DFT results

Formula  Symmetry  Case  Theory  Remark  Result  measured
Co3Ni3Ru2Ta2Ti2  R3m  -  r2SCAN meta-GGA  -  formation energy -0.19 eV/atom  -
AlNaSe4Zn2  I-42m  -  r2SCAN meta-GGA  -  volume 24.5 Å³/atom  -
Br3RbZr  P63/mmc  -  SevenNet-0 (machine-learned potential)  -  volume 33.9 Å³/atom  -
Ag3AlGa2S6  P31c  +2.4% uniaxial strain along [11-20], other dimensions held  r2SCAN meta-GGA  -  calculated band gap 1.44 eV  -
Se2V5  I4/mmm  on the lattice of Nb5Se2  r²SCAN+D3(BJ)  -  density of states within about 0.2 eV of the Fermi level 1.115 states/eV per atom  -
CaS5Sr4  I4/mmm  -  DFT (PBEsol)  -  formation energy -2.18 eV/atom  -
CaSb2Sc  I4/mmm  +1.2% biaxial strain in the (001) plane  DFT (PBEsol)  -  volume 27.5 Å³/atom  -
KP6  Pm-3m  -  DFT (PBEsol)  doubtful  density of states within about 0.2 eV of the Fermi level 0.374 states/eV per atom  -
AlPd2Pt  Fmmm  +2% uniaxial strain along [100]  MACE-MPA-0 (machine-learned potential)  -  energy relative to the unstrained cell 1.307 meV/atom; uniaxial stress, positive in tension 1.372 GPa  -
Mo3Te4  R-3  +1% uniaxial strain along [0001]  r2SCAN meta-GGA  -  lattice constant a 10.35 Å; lattice constant c 12.03 Å; density 7.132 g/cm³; mean distance to the nearest neighbour 2.715 Å; shortest distance from Te to its first shell of neighbours 2.740 Å; longest distance from Te to its first shell of neighbours 2.900 Å  unstrained Mo3Te4 (trigonal Chevrel phase, R-3): a = 10.179, c = 11.674 Å (hexagonal setting, diffraction)
Ta7V  Pmmm  +1.6% biaxial strain in the (100) plane, other dimensions held  r2SCAN meta-GGA  -  density of states within about 0.2 eV of the Fermi level 1.364 states/eV per atom; mean in-plane stress, positive in tension 6.538 GPa  -
GeC2O4  C2/c  -  rev-vdW-DF2  -  volume 13.1 Å³/atom  -